| formula | symmetry | case | functional | calculated VBM–CBM gap [eV] | lab value |
|---|---|---|---|---|---|
| CoAgLaGe2 | I-4m2 | - | DFT-PBEsol | 0.00 | - |
| 2H-CdI2 | P-3m1 | sheet, 2 layers | LAK | 2.97 | CdI2 (P-3m1): band gap = 3.48 eV (an indirect gap, at 77 K, by optical absorption, on a single crystal) |